With HSE06@PBE, we obtain for the (100) Ga2InN3 surface (Cmc2_1) (14.9 Å film) an electron affinity χ of 4.6 eV.

Measurements on PbTiO3 (P4mm) find a volume of 12.68 Å³/atom (298 K, diffraction). Calculations on PTO (R3m) with PET-OMat-S+D3(BJ) (machine-learned potential) yield a V/N of 13 Å3/atom.

With PET-OMAD-S (machine-learned potential), we obtain for the (11-20) surface of AuInSe2 (R3m) (6.5 Å film) a specific surface energy of 0.2 J/m².

Calculations on PdNiGeSi (P21/m) with PET-OMat-S (machine-learned potential) (remark: without LO-TO splitting) yield a highest-frequency Γ mode without LO–TO splitting of 341 1/cm.

Calculations on a Hf_Ba center in BaMg2Si3Zn2 (P-4m2) (1 in 4) with DFT (PBE) yield a D(E) averaged from about 0.4 eV below to about 0.4 eV above EF of 0.250 states/eV per atom.

Calculations on the (111) L12 Cu3Pt surface (6.4 Å film) with DFT (PBE) (remark: doubtful) yield a D(E) averaged from about 0.2 eV below to about 0.2 eV above EF of 0.343 states/eV per atom.

Calculations on the (001) rock salt lanthanum arsenide surface (9.3 Å film) with r2SCAN meta-GGA yield a calculated minimum direct energy gap of 0.147 eV.

With DFT-LDA, we obtain for a Br_Se center (8-fold site) in Cu3Se2 (Cmm2) (1 in 12) a D(E) averaged from about 0.4 eV below to about 0.4 eV above EF of 0.437 states/eV per atom.

When SiO2 (P41212) is measured, the formation enthalpy is -909.5 kJ/mol (α-cristobalite, 298 K). With DFT (PBE), we obtain for alpha-cristobalite silica (P4_12_12) (remark: doubtful: it includes the strain energy of another functional's geometry) an enthalpy of formation of -2.8 eV atom⁻¹.

With DFT-LDA, we obtain for the (0001) C40 tantalum disilicide surface (P6_222) (8.7 Å film) a D(E) averaged from about 0.2 eV below to about 0.2 eV above EF of 0.724 states/eV per atom.

With Stillinger-Weber (force field), we obtain for CdHgS2 (Pmn2_1) a V/N of 25 Å3/atom.

With DFT (PBE), we obtain for a neutral As interstitial in Al3As3N8 (Pm) (28-atom cell, from the pure elements) a defect formation enthalpy ΔHf of 0.7 eV.

Calculations on chalcopyrite copper aluminum diselenide (I-42d) with DFT-LDA (remark: doubtful: it includes the strain energy of another functional's geometry) yield an enthalpy of formation of -0.6 eV atom⁻¹.

Calculations on the (100) Be3Ni surface (I4/mmm) (9.4 Å film) with DFT (PBE) yield a calculated band gap of 0.0 eV.

With MACE-MPA-0 (machine-learned potential), we obtain for YSc2InN4 (Pmmm) a V/N of 13 Å3/atom.

Calculations on Ge substituting for Al (site 2 of 4) in Ru5Cu2Al7 (P4/mmm) (14.3% Ge) with WC yield a D(E) averaged from about 0.4 eV below to about 0.4 eV above EF of 0.436 states/eV per atom.